Calculated properties

Se-site As in Be$_2$TeSe [I$\bar{4}$2d] was studied in r2SCAN+rVV10, against HSE06's band edges, where its donor CTL below the CB minimum equals 2.88 eV, its acceptor level position above E$_v$ equals 0.54 eV and its energy separation between the deepest defect level and the nearest band edge equals 0.54 eV. Mg15Ti16RuO48 [P1] was studied in DFT-r2SCAN, where its formation energy per atom equals -3.15 eV atom⁻¹. Within DD-RSH-CAM with spin-orbit coupling, Pb$_3$ZrTi$_2$O$_{12}$ [P2/c] is found to have a calculated band-gap energy of 2.37 eV. P on S's site in LiAgB2S4 [I-4] was studied in the study of a defect (r2SCAN, against HSE06's band edges), where its defect formation enthalpy at mid-gap E$_F$ under the growth conditions most favourable to the defect equals 1.69 eV. Within r2SCAN+rVV10, Cu2HgSnTe4 [Pmn21] is found to have a V/N of 29.7 Å3/atom. A (0001)-oriented surface of WSi$_2$P$_4$ [R3m] was studied in DFT-r2SCAN, where its specific surface energy equals 0.03 J/m2. Within vdW-DF-cx, Y$_2$Sc$_2$O$_4$(OH)$_2$Se [Amm2] is found to have a V/N of 13.3 Å3/atom. Within DFT-HSE06, KBiO3 [Cmcm] is found to have a magnetic moment per atom of 0.00 μ_B/atom. Zn4P6N12S [I-43m] was studied in DFT-r2SCAN, where its formation energy per atom equals -0.69 eV atom⁻¹. Within DFT-r2SCAN, the He interstitial in Pd$_8$Al$_{11}$ [P3m1] is found to have a change in total magnetic moment of the cell on adding one He atom of 0.00 μ_B. MnSnSi$_2$O$_6$ [C2/c] was studied in r2SCAN+U, where its formation energy per atom equals -2.52 eV atom⁻¹. Within DFT-r2SCAN, Re3TcGa2Al2Si4 [No. 99] is found to have a V/N of 13.5 Å3/atom. TaPtAl [Cmcm] was studied in DFT-r2SCAN, where its formation energy per atom equals -0.73 eV atom⁻¹. KCa3Pb3Cl13 [R3] was studied in DFT-r2SCAN, where its V/N equals 28.2 Å3/atom. Within DFT-r2SCAN, a neutral vacant Pt site in Ta$_2$RuPtAlSb [R3m] is found to have a vacancy-induced change in total magnetic moment of 0.00 μ_B. Within DFT-HSE06, Ag$_2$CuPS$_4$ [P$\bar{4}$2$_1$m] is found to have a calculated band-gap energy of 2.30 eV. Pd7B4 [P21/c] was studied in DFT-r2SCAN, where its V/N equals 12.4 Å3/atom. Within HSE06, as a correction to r2SCAN, the (0001) surface of GaSn3I5Cl4 [P-3] (remark: about 1.5 eV less on a face of like energy) is found to have an ionization energy (HSE06) of 8.04 eV and a HSE06 electron affinity of 5.28 eV. Measurements on ThTi2O6 (C2/m) find a density of 6.13 g/cm³ (synthetic, calcined hydroxides, X-ray diffraction). ThTi2O6 [C2/m] was studied in DFT-HSE06, where its calculated direct gap E$_g$^dir equals 4.99 eV, its calculated band gap with SOC equals 4.65 eV, its mass density equals 6.11 g/cm3 and its formation energy with respect to competing phases equals -2 meV/atom. Within DFT-r2SCAN, copper trifluoride (CuF$_3$) [Fd$\bar{3}$m] is found to have a formation energy per atom of -1.64 eV atom⁻¹. CuBe$_3$AlO$_5$ [R3m] was studied in DFT-PBEsol, where its calculated band-gap energy equals 2.40 eV. dysprosium orthogallate (DyGaO$_3$) [Pnma] was studied in DFT-r2SCAN, where its V/N equals 11.0 Å3/atom. Ti3WCo2O [Fd-3m] was studied in DFT-r2SCAN, where its mass density equals 8.57 g/cm3, its cohesive energy equals 5.87 eV atom⁻¹ and its DOS(E$_F$) equals 0.563 per eV per atom. As measured, Co2ZrSn (Fm-3m) has a saturation moment per atom of 0.45 μB (polycrystal, SQUID magnetometry). Within DFT-r2SCAN, Heusler Co2ZrSn [Fm-3m] is found to have a magnetic moment per atom of 0.50 μ_B/atom. dysprosium sulfofluoride (DySF) [P4/nmm] (face: (0 0 1)) was studied in DFT-r2SCAN, where its Wulff-shape surface energy Σγ_hkl A$_{hkl}$/ΣA_hkl equals 0.74 J/m2, its proportion of the equilibrium particle surface occupied by the dominant facet type equals 44 %, its flatness of the equilibrium crystal shape equals 1.42, its elongation of the equilibrium crystal habit equals 1, its sphericity of the equilibrium crystal shape equals 0.90 and its formation energy at a particle size of 5 nm equals -3.281 eV atom⁻¹. A (20$\bar{1}$)-oriented surface of Sc$_5$Rh$_2$ [C2/c] was studied in DFT-r2SCAN, where its specific surface energy equals 1.41 J/m2. In experiments on NiSi2 (Fm-3m), the work function is 5.03 eV. A (111)-oriented surface of fluorite-type nickel disilicide (ISPIN = 1) was studied in DFT-r2SCAN, where its electron work function equals 4.66 eV. HgZnSe2 [I-42d] was studied in r2SCAN+rVV10, where its Wulff-shape surface energy Σγ_hkl A$_{hkl}$/ΣA_hkl equals 0.43 J/m2, its proportion of the equilibrium particle surface occupied by the dominant facet type equals 57 %, its flatness of the equilibrium crystal shape equals 1, its elongation of the equilibrium crystal habit equals 1, its sphericity of the equilibrium crystal shape equals 0.93 and its formation energy at a particle size of 5 nm equals -0.437 eV atom⁻¹. Within r2SCAN+rVV10, Cs$_2$HfO$_3$ [Pnma] is found to have a mass density of 6.13 g/cm3, a formation energy with respect to competing phases of 78 meV/atom and a cohesive energy of 5.48 eV atom⁻¹. A (0001)-oriented surface of LiB$_3$N [P$\bar{3}$m1] was studied in DFT-r2SCAN, where its ionisation energy equals 2.66 eV. Ga1 Na1 Te2 [P1, No. 1] (spin-restricted) was studied in DFT-r2SCAN, where its V/N equals 33.0 Å3/atom. Within r2SCAN+rVV10, Be4Te3Se [I-42m] is found to have a mass density of 4.92 g/cm3, a formation energy with respect to competing phases of 22 meV/atom and a cohesive energy of 3.78 eV atom⁻¹.